AlB2-type B<sub>2</sub>Be by r2SCAN -> average volume per atom 7.1 Å^3/atom
SrCu2Ge2O7 [Pnma] by r²SCAN+U -> average volume per atom 13.1 Å^3/atom
AlCo<sub>2</sub>Cu<sub>3</sub>O<sub>6</sub> [P6<sub>3</sub>/mcm, hexagonal] by r²SCAN+U -> average volume per atom 9.9 Å^3/atom
Ba<sub>2</sub>Ir<sub>2</sub>O<sub>9</sub>Sr [P6<sub>3</sub>/mmc, hexagonal] by HSE06 -> average volume per atom 14.2 Å^3/atom
Au<sub>3</sub>S<sub>3</sub>Sb [R3c, rhombohedral] by r2SCAN -> average volume per atom 22.9 Å^3/atom
GeSe [C2/m, monoclinic] by r2SCAN -> average volume per atom 29.6 Å^3/atom [measured: GeSe (Pnma): volume 22.91 Å³/atom (diffraction)]
HfKLiO<sub>3</sub> [Cmcm, orthorhombic] by r²SCANh -> average volume per atom 14.1 Å^3/atom
In<sub>2</sub>MgO<sub>4</sub> [P4<sub>1</sub>22, tetragonal] by r2SCAN -> average volume per atom 12.5 Å^3/atom